Within hybrid DFT (HSE06), an aluminum dopant on a boron site in MnB2TiO6 (R-3) (25% Al-doped) is found to have a calculated largest E_g near the Fermi energy of 3.276 eV, a calculated energy of the lowest unoccupied state relative to the highest occupied state of 3.276 eV, a cell spin magnetic moment of 10 μB and a largest on-site spin moment of 4.455 μB. The (100) surface of Sc4SiSe3 (I4/mmm) (5.4 Å film) was studied in hybrid DFT (HSE06) (remark: doubtful), where its work function φ equals 3.4 eV. Within hybrid DFT (HSE06), the MgPb4S2Se3(11-20) surface (R3m) (4.2 Å thick film) (remark: doubtful: the cells may differ in a second way, such as a distortion that only some of them made, so their differences needn't come from the stated change) is found to have a calculated minimum direct energy gap of 2.720 eV. CsRb2MgBr5 (Immm) was studied in DD-r2SCANH, where its calculated largest E_g near the Fermi energy equals 6.900 eV and its calculated energy of the lowest unoccupied state relative to the highest occupied state equals 6.900 eV. the Pt5NiGe3(010) surface (Amm2) (11.5 Å thick film) was studied in WC, where its electronic DOS in a window of about ±0.2 eV centered on the Fermi energy equals 0.371 states/eV per atom. Within DFT (r2SCAN), the CsLiMgS2(100) surface (I-4m2) (8.3 Å thick film) is found to have a calculated energy band gap of 3.6 eV. the CaPd3Au2(0001) surface (R-3m) (14.0 Å thick film) was studied in PET-OMat-S (machine-learned potential), where its γ_surf equals 0.9 J/m2. Within HISS, HfTaV2Ge2 (P4mm) is found to have an electronic DOS in a window of about ±0.4 eV centered on the Fermi energy of 0.271 states/eV per atom. LaRhAsF (P4/nmm) was studied in DFT (PBEsol), where its lowest q = 0 optical phonon frequency ν_opt (minus sign if imaginary) equals 86.93 cm⁻¹. The (10-10) surface of BaIrO3 (P63mc) (9.9 Å film) was studied in DFT (PBEsol), where its work function φ equals 2.8 eV. Within DFT (LDA), Sn4Si4C5Ge3 (P1) (remark: doubtful) is found to have an electronic DOS in a window of about ±0.4 eV centered on the Fermi energy of 0.111 states/eV per atom. Within mBJ, Ruddlesden-Popper Sr2TiO4 (I4/mmm) is found to have a calculated largest E_g near the Fermi energy of 3.042 eV and a calculated energy of the lowest unoccupied state relative to the highest occupied state of 3.042 eV. In the lab, it shows a band gap of 3.25 eV (powder, photoelectrochemical photocurrent spectrum). Pr2SOTe (F222) was studied in DFT (PBEsol), where its magnetic moment equals 0.8 μB per atom. Within hybrid DFT (HSE06), the Sn3Te(110) surface (P4/mmm) (9.2 Å thick film) (remark: doubtful) is found to have an electronic DOS in a window of about ±0.2 eV centered on the Fermi energy of 0.420 states/eV per atom. The (110) surface of B2NP (Pmc21) (10.0 Å film) was studied in DFT (r2SCAN), where its E_vac − E_VBM equals 5.4 eV. The (010) surface of ZnWO4 (P21/c) (4.7 Å film) was studied in WC, where its electron affinity (EA) equals 4.0 eV. the Ca5Mg4Y(101) surface (P4/mmm) (7.6 Å thick film) was studied in hybrid DFT (HSE06), where its calculated energy band gap equals 0.0 eV. monoclinic gadolinia was studied in hybrid DFT (HSE06), where its calculated largest E_g near the Fermi energy equals 5.066 eV, its calculated energy of the lowest unoccupied state relative to the highest occupied state equals 5.066 eV and its largest on-site spin moment equals 6.931 μB. Experiment gives it an optical gap of 5.1 eV (roughly, at an unstated temperature, by electron energy-loss spectroscopy, on a thinned polycrystal). Within HISS, the Sr2MgIn2(100) surface (P4/mbm) (11.9 Å thick film) is found to have a calculated energy band gap of 0.0 eV. the ZrAl2Si(100) surface (I4/mmm) (9.6 Å thick film) was studied in MS-PBEl, where its γ_surf equals 1.6 J/m2. ordered CuAlSeTe0.5S0.5 (P1) was studied in hybrid DFT (HSE06), where its electron effective mass m* equals 0.21 m_e. Within hybrid DFT (HSE06), the neutral oxygen vacancy (site 1 of 3) in La6CO5 (C2/m) (relative to the pure elements, supercell of 36 atoms) (remark: doubtful: it includes the strain energy of another functional's geometry) is found to have a ΔE_f of 6.3 eV. Within DFT (r2SCAN), the Sc2InN3(010) surface (Pmmn) (4.5 Å thick film) is found to have an E_vac − E_VBM of 3.9 eV. A sheet of ordered MoSe0.5Te1.5 (C2/m) (1L nanosheet) was studied in DFT (LDA), where its calculated minimum direct energy gap equals 1.138 eV.